Simulation summary

formula & symmetry & expt. & theory & calculated band gap [eV] \\
\hline
MoW3S12 & P4 & - & DD-r²SCANH+SOC & 1.56 \\
Ga$_2$Al$_5$Sb$_7$ (gallium aluminum antimonide) & R3m, no. 160 & - & PBEsol & 0.60 \\
Nb$_2$Si (niobium silicide) & I4/mcm, no. 140 & - & LDA (VWN) & 0.00 \\
Rb2SnZn2Te4 & C2/m & - & SCAN+rVV10 & 0.57 \\
RbKLi2Se2 & P4mm & - & PBEsol+D3 & 2.29 \\
sodium thiophosphate & Pmn2$_1$, no. 31 & Na3PS4 (P-421c): band gap = 4.05 eV (powder, UV-vis diffuse reflectance) & HSE06 & 3.98 \\
KLi2Sb & Amm2 & - & CAM-B3LYP & 3.47 \\
intermetallic PdCu$_5$ & P$\bar{6}$2m, no. 189 & - & HSE03 & 0.00 \\